Compound, Symmetry, Case, Method, Remark, Result, lab value
MgCdZn6S8, #111, -, SevenNet-0 (machine-learned potential), -, elastic stiffness constant C44 36.69 GPa; Poisson's ratio (Hill) 0.321; polycrystalline longitudinal elastic wave velocity vl 5.165 km/s; polycrystalline transverse sound velocity 2.652 km/s; θD from elastic constants 319.0 K, -
CdSnSTe, #156, at the lattice parameters of CdHgSTe, DFT (r2SCAN), doubtful: the gap is so narrow that the bands may be crossed or inverted, theoretical bandgap energy 0.10 eV, -
TiSi3O8, #5, at the lattice parameters of GeSi3O8, hybrid DFT (HSE06), -, theoretical bandgap energy 6.21 eV, -
Cd3BeSe4, Cmmm, -, vdW-DF-cx, doubtful: it includes the strain energy of another functional's geometry, formation enthalpy -0.43 eV per atom, -
Sb2Te3, -, "two-dimensional crystal, both in-plane lattice constants changed by +3%", DFT (PBEsol), -, ionization energy 5.14 eV, -
Sn2GeSiO8, #5, -, MACE-MPA-0 (machine-learned potential), -, lowest zone-centre optic mode frequency (negative when imaginary) 58.22 1/cm, -
MgZnSe2, #156, -, DFT (PBEsol), -, lowest zone-centre optic mode frequency (negative when imaginary) 37.01 1/cm; average high-frequency dielectric constant 5.929; directionally averaged long-wavelength refractive index 2.435, -
NbSe2, -, "two-dimensional crystal, both in-plane lattice constants changed by -1.5%", DFT (PBE), -, electron work function 5.48 eV, -
Pd2MnPt3Ni2, Cmmm, on the lattice of Fe2MnPt3Ni2, LDA (VWN), -, DOS within ~0.2 eV of EF 1.426 states/eV per atom; spin polarization P close to the Fermi level -2.96 %; maximum atom-resolved spin moment 3.113 μB, -
HfZrTiN3, #156, -, PET-MAD-S 1.6 (machine-learned potential), -, volume per atom 11.1 Å³/atom, -
NaTlI2, #123, -, DFT (PBE), doubtful; without LO-TO splitting, highest optical phonon frequency at Γ 101 1/cm, -
cubic CsPbBr3, -, -, DFT (PBE), -, volume per atom 43.4 Å³/atom, volume 40.45 Å³/atom (diffraction)